Computed values

Compound  Space group  experiment  Theory  Calculated band gap [eV]
CuReCl4  P63/mmc  -  HSE06  1.1
PdCuO$_{3}$  Cmmm  -  r2SCANh  1.0
Be$_{23}$Zn$_{8}$GeTe$_{32}$  P-42m  -  r2SCANh  1.7
Ga$_{2}$O$_{3}$  P6$_{1}$  Ga2O3 (β, C2/m): band gap 4.7 eV (approximate)  HSE06  4.5
HfSc$_{5}$N$_{5}$  C2/m  -  r2SCAN+rVV10  0.0
Al4GeO8  C2/m  -  HSE06  6.0
Bi$_{2}$CrO$_{12}$Se$_{2}$  C2/c  -  HSE06  3.7
In(SeO$_{4}$)(OH)  P2$_{1}$/c  -  HSE06+D3  4.5
Al$_{5}$Si$_{18}$C$_{20}$PN$_{4}$  P1  -  HSEsol  2.4
Ba$_{8}$As$_{2}$S$_{5}$  I4/mmm  -  r2SCAN+rVV10  0.0
Li7ScHf2N6  P-31m  -  HSE06  2.8
Ga$_{2}$Zr  I4$_{1}$/amd  -  r2SCAN  0.0
CaSiP$_{2}$  P4$_{1}$2$_{1}$2  -  HSE06  1.7
Ta$_{2}$PbS$_{4}$  R32  -  HSE06  0.0
ScCuSrS$_{3}$  Cmcm  band gap 2.24 eV (powder, diffuse reflectance)  DD-r2SCANH with spin-orbit coupling  2.1
La$_{7}$BaSb$_{6}$  P2$_{1}$  -  r2SCAN+rVV10  0.0
GaVO4  C2/m  -  HSE06  3.5
BiMgO(PO4)  P21/c  -  HSE06  5.3
RuYCaSrO$_{6}$  Pc  -  HSE06  2.8
Mg$_{2}$SiO$_{4}$  Cmc2$_{1}$  Mg2SiO4 (forsterite, Pnma): band gap 8.7 eV (300 K, normal-incidence specular reflectance)  HSE06  6.8
CuGaGeSiP4  I-4  -  HSE06  1.5
AlTi2O5F  I4/m  -  HSE06  4.1
Ga$_{2}$Th$_{2}$NaGe$_{2}$N$_{2}$  P-3m1  -  r2SCAN+rVV10  0.0
Ni5Ta4O15  P-3  -  HSE06  4.7
MoSeCl  F-43m  -  HSE06  1.7
Sn$_{12}$Cd$_{7}$Mg$_{5}$As$_{24}$  C2  -  r2SCANh  0.9
GaCuLi$_{4}$Se$_{4}$  P2$_{1}$/m  -  r2SCAN  1.8
CdF$_{2}$  P4$_{2}$/mnm  CdF2 (Fm-3m): band gap 8.0 eV (approximate value)  r2SCAN+rVV10  3.5
NaLiO  P4/nmm  -  HSE06  4.7
Ruddlesden–Popper Ti$_{2}$Gd$_{2}$O$_{5}$S$_{2}$  -  optical gap 2.1 eV  HSE06  2.0
Ba$_{3}$Si$_{6}$O$_{12}$N$_{2}$  Cm  Ba3Si6O12N2 (P-3): optical gap 5.25 eV (powder, Tauc plot with exponent 1/2, diffuse reflectance)  HSE06  5.2
Ga$_{7}$Hg$_{16}$Ag$_{7}$GdLiS$_{32}$  P-42m  -  HSE06  1.3